Simulation summary

Task: estimate the HSE06 result for Pb2MgNb2O10 (P42/mnm).
Answer: calculated direct band gap 2.98 eV and calculated fundamental gap including spin–orbit effects 3.01 eV

Q: What does HSE06 give for Li2ZrO3 (Cmmm)?
A: The calculated direct band gap is 5.81 eV and the calculated fundamental gap including spin–orbit effects is 5.12 eV.
As measured, Li2ZrO3 (C2/c) has a smallest direct gap of 5.5 eV (powder, UV-vis diffuse reflectance).

Task: estimate the B3LYP result for RhBO3 (R-3c).
Answer: calculated direct band gap 3.42 eV, calculated fundamental gap including spin–orbit effects 3.34 eV, theoretical density 5.83 g/cm³ and energy relative to competing phases -50 meV/atom

Q: What does HSE06 give for CsZn4Ga5Se12 (No. 1)?
A: The calculated direct band gap is 2.53 eV and the calculated fundamental gap including spin–orbit effects is 2.41 eV.